[MACE-MPA-0 (machine-learned potential)] ZrNbSiN in R3m, #160: bulk modulus = 123 GPa
[PBE+U] Eu2Ir3Al9 in Cmcm, #63: net magnetic moment = 0.00 μB/atom
[DFT-PBEsol] MoP in P-6m2, at 10 GPa: density of states within about 0.2 eV of the Fermi level = 0.354 states/eV per atom, mean Fermi velocity = 6.712 10⁵ m/s
[DFT-PBE] SnGeO4 in Pnc2, #30: volume = 11.0 Å³/atom
[revPBE] Mg3PdNi8 in P-4m2, #115 (remark: doubtful: it includes the strain energy of another functional's geometry): formation energy = -0.13 eV/atom
[GFN1-xTB (tight binding)] Ga2Al3As4Sb in R3m, #160, (10-10) plane strained biaxially by +1.2%: volume = 23.7 Å³/atom
[DFT-PBE] AgCo in R-3m, #166: formation energy = 0.43 eV/atom
[DFT-PBE] NaCaIn3P4 in P-43m: bulk modulus = 48 GPa
[PBE+D3(BJ)] VPtS4 in P2/m, #10, under 1 GPa: longest distance from Pt to its first shell of neighbours = 2.407 Å, change in volume = -1.963 %
[DFT-PBE] ZrMoN2 in P-6m2: density of states within about 0.2 eV of the Fermi level = 0.506 states/eV per atom, mean Fermi velocity = 2.570 10⁵ m/s
[DFT-PBEsol] rhombohedral barium metatitanate: volume = 12.9 Å³/atom; vs experiment: volume 12.83 Å³/atom (diffraction)
[RPBE] HfTiN2 in P4/mmm, #123: volume = 11.0 Å³/atom